HgGdRbSe3 (Cmcm)
functional: PBE+U
atomic volume: 31.7 Å^3/atom

InTi2C (P63/mmc), biaxially strained by -0.75% in the (11-20) plane
functional: PET-OMAD-S (machine-learned potential)
ΔE vs. the undeformed cell: 1.502 meV per atom
average in-plane stress (σ_xx + σ_yy)/2 (tensile > 0): -2.208 GPa

Ti2NbHfO8 (Pmmm), biaxially strained by -1.2% in the (001) plane
functional: DFT-PBEsol
density of electronic states g(E) within roughly 0.4 eV on either side of the Fermi level: 0.418 states/eV per atom
ΔE vs. the undeformed cell: 6.387 meV per atom
average in-plane stress (σ_xx + σ_yy)/2 (tensile > 0): -7.476 GPa

AlRhRuTa (P4mm)
functional: PET-OMat-S (machine-learned potential)
formation energy from the elements: -0.67 eV per atom

Co5Th (P6/mmm)
functional: PET-OMat-S (machine-learned potential)
atomic volume: 14.0 Å^3/atom
experimental value: volume = 14.43 Å³/atom (diffraction)

AlSi2NbO8 (I-4m2)
functional: DFT-PBE
average electron effective mass: 1.55 m₀

In3PAsSb (Imm2)
functional: PET-MAD-S 1.6 (machine-learned potential)
bulk modulus K: 54 GPa

WSbBr (P-6m2)
functional: rev-vdW-DF2
ρ: 9.595 g cm⁻³
mean nearest-neighbour (NN) spacing: 2.749 Å
unit cell dimension a: 3.221 Å
cell parameter along the c axis: 14.85 Å
⟨d⟩ from the Sb site to its 3 NNs: 2.816 Å

ordered ZnSe0.875Te0.125 (R3m)
functional: Stillinger-Weber (force field)
atomic volume: 23.6 Å^3/atom

Sb2SSeI2 (P21/m)
functional: PBE+D3(BJ)
unit cell dimension a: 8.528 Å
unit-cell parameter b: 4.083 Å
cell parameter along the c axis: 10.26 Å
ρ: 5.655 g cm⁻³
mean nearest-neighbour (NN) spacing: 2.765 Å
angle β between the conventional lattice vectors a and c: 91.03 degrees

anatase-type tin(IV) oxide, biaxially strained by -3% in the (100) plane
functional: DFT-PBEsol
average electron effective mass: 0.24 m₀
experimental value: unstrained SnO2 (P42/mnm): electron mass = 0.3 m_e (density-of-states)

Al3Cr (Pm-3m), lattice fixed to that of CrIr3
functional: DFT-PBEsol
remark: without LO-TO splitting
maximum zone-center phonon frequency (no LO-TO splitting): 409 cm^-1

CrTa3Se8, sheet
functional: DFT-r2SCAN
remark: doubtful
magnetic moment per atom: 0.14 μB per atom

wurtzite indium monoantimonide, biaxially strained by +1% in the (11-20) plane
functional: PET-OMat-S (machine-learned potential)
frequency of the lowest Γ-point optical mode (negative values denote imaginary frequencies): 30.38 cm^-1

LiAgCl2 (R3m)
functional: optB88-vdW
atomic volume: 23.8 Å^3/atom

hexagonal close-packed metallic silver
functional: CHGNet 0.3.0 (machine-learned potential)
frequency of the lowest Γ-point optical mode (negative values denote imaginary frequencies): 47.80 cm^-1

Co2Sc3Ge3 (Cmcm), biaxially strained by -1% in the (001) plane
functional: MACE-MPA-0 (machine-learned potential)
ΔE vs. the undeformed cell: 1.919 meV per atom
average in-plane stress (σ_xx + σ_yy)/2 (tensile > 0): -1.904 GPa

defect chalcopyrite zinc gallium sulfide, biaxially strained by -2% in the (001) plane
functional: DFT-r2SCAN
average electron effective mass: 0.25 m₀

ordered Cd0.5Zn0.5O (R3m), biaxially strained by +3% in the (10-10) plane
functional: DFT (LDA)
frequency of the lowest Γ-point optical mode (negative values denote imaginary frequencies): 60.01 cm^-1

HfMoS4 (Pm), +2% biaxial strain in the (001) plane
functional: PBE+D3(BJ)
maximum distance from Hf to its first-shell neighbors: 2.591 Å
relative change in the (001) interplanar spacing: -1.050 %

BiMoF (P-6m2)
functional: DFT-r2SCAN
density of electronic states g(E) within roughly 0.2 eV on either side of the Fermi level: 0.791 states/eV per atom
DOS spin polarization near E_F: 53.25 %
max. atomic spin moment m_s: 1.845 μ_B

ReMo3S8 (Pmm2), ε_biax = -3% in the (010) plane, all other strains zero
functional: GFN1-xTB (tight binding)
remark: doubtful: it relaxed to a cell whose proportions differ from the given one's by over 8%
density of electronic states g(E) within roughly 0.4 eV on either side of the Fermi level: 0.252 states/eV per atom
ΔE vs. the undeformed cell: 19.08 meV per atom
average in-plane stress (σ_xx + σ_yy)/2 (tensile > 0): -5.939 GPa

ordered Mg0.5Zn0.5O (P3m1), biaxially strained by +3.6% in the (0001) plane
functional: rigid-ion Morse (force field)
remark: doubtful: it relaxed to a cell whose proportions differ from the given one's by over 8%
ΔE vs. the undeformed cell: -12.56 meV per atom
average in-plane stress (σ_xx + σ_yy)/2 (tensile > 0): -8.614 GPa

Ta2Nb3N5 (P-6m2), +1.6% biaxial strain in the (0001) plane
functional: DFT-PBEsol
atomic volume: 10.9 Å^3/atom

disilicon dinitride oxide (Si2N2O) (Cmc21), uniaxial strain ε = -1% along [100]
functional: DFT-PBE
harmonic average of the effective mass of holes over crystal directions: 2.551 m₀
ΔE vs. the undeformed cell: 1.122 meV per atom
stress along the uniaxial loading direction (positive for tension): -2.752 GPa

OsMnVZr (F-43m)
functional: DFT-PBE
formation energy from the elements: -0.23 eV per atom

ordered Cd0.75Hg0.25Se0.25S0.25Te0.5 (P3m1)
functional: Stillinger-Weber (force field)
atomic volume: 29.9 Å^3/atom

Cd2Zn6S6TeSe (Pm)
functional: PET-OMAD-S (machine-learned potential)
atomic volume: 22.0 Å^3/atom

BNT (NaBiTi2O6) (Fm-3m)
functional: DFT-r2SCAN
atomic volume: 11.5 Å^3/atom

ordered Rb0.5Li0.5PbCl3 (P4/mmm)
functional: LAK
harmonic average of the effective mass of holes over crystal directions: 0.193 m₀

ordered ZnS0.5Te0.5 (R3m), biaxially strained by -0.8% in the (0001) plane
functional: DFT-PBEsol
remark: doubtful: the gap is so narrow that the bands may be inverted
harmonic average of the effective mass of holes over crystal directions: 0.183 m₀

HfSeTe, sheet
functional: DFT-HSE06
computed E_g^dir: 1.259 eV